First-principles data

| formula | space group | case | theory | remark | result | observed |
|---|---|---|---|---|---|---|
| monoclinic barium iron nickel oxide Ba4FeNiO8 | No. 7 | neutral point defect V_O (site 4 of 8), 28-site supercell | HSE03 | - | cell spin magnetic moment 14 μ_B; maximum site-projected spin moment 2.958 μ_B | - |
| hexagonal ordered W0.5Mo0.5S2 | No. 187 | point defect Fe_Mo, 1-in-4 doping, with +2% equibiaxial strain parallel to (0001) | DFT (PBEsol) | - | calculated highest occupied to lowest unoccupied eigenvalue gap 0.000 eV | - |
| monoclinic AgAl3 intermetallic | No. 12 | (010) slab, 5.9 Å thick film | DFT (PBE) | - | electron work function 4.27 eV | - |
| hexagonal niobium tungsten selenide NbWSe4 | No. 187 | neutral point defect Se_W, 24-atom supercell at -2.4% (0001) epitaxial strain | DFT (PBE) | - | average DOS within approximately ±0.4 eV of the Fermi level 0.575 states/eV per atom | - |
| graphite (C) | P63/mmc | sheet, 3 layers | r2SCAN+rVV10 | - | avg. NN distance rNN 1.418 Å; distance between the outermost atomic planes 6.714 Å; average spacing between neighboring layers 3.357 Å | - |
| monoclinic Mg2 Mn1 O8 Pt2 Ti1 | No. 12 | - | PET-OMat-S (machine-learned potential) | doubtful: the cell and its end members may not have kept one structure | energy of mixing ΔE_mix (reference states: MgPtTiO4 and MgPtMnO4, both in space group Imma) -9.219 meV/atom | - |
| H1 Si3 | - | neutral point defect V_Si (site 2 of 3) in a sheet, hydrogen-rich, 32 atoms/cell | vdW-DF2 | doubtful: it includes the strain energy of another functional's geometry | formation enthalpy 3.15 eV | - |
| trigonal ordered Mg0.5Zn0.5Se(11-20) slab | No. 156 | 4.1 Å thick film | HSE06@PBE | - | calculated minimum vertical band gap 3.670 eV | - |
| ilmenite-type nickel titanate | - | - | DFT (PBEsol) | not the ground state | net magnetic moment μ 0.40 μB per atom | saturation moment per atom 0.446 μB (in a saturating field, 1.5 K, pulsed-field magnetisation) |
| L10 MnGa(110) slab | No. 123 | 7.7 Å thick film | AM05 | - | net magnetic moment μ 1.41 μB per atom | - |
| monoclinic Ag2CuSn intermetallic | No. 11 | - | DFT (PBEsol) | - | formation energy per atom 0.00 eV atom⁻¹ | - |
| rhombohedral ordered AlP0.75As0.25(11-20) slab | No. 160 | 5.9 Å thick film | HSE06 hybrid DFT | - | electron affinity χ 5.01 eV | - |
| Bi1 Ge1 Sb1 Se1 Te3 | - | ultrathin sheet | HSE06@PBE | - | electron affinity χ 4.16 eV | - |
| monoclinic niobium tungsten telluride NbWTe4 | No. 8 | ultrathin sheet, 2 ML | rev-vdW-DF2 | - | average DOS within approximately ±0.2 eV of the Fermi level 0.531 states/eV per atom | - |
| tetragonal ordered AgAl0.5Ga0.5Te2 | No. 82 | neutral point defect Al_i, 32 atoms per supercell, pure elements as reference | DFT (PBEsol) | - | formation enthalpy 1.58 eV | - |
| monoclinic gallium(III) sulfide(010) slab | No. 9 | 9.8 Å thick film | DFT (PBE) | - | electron affinity χ 4.43 eV | - |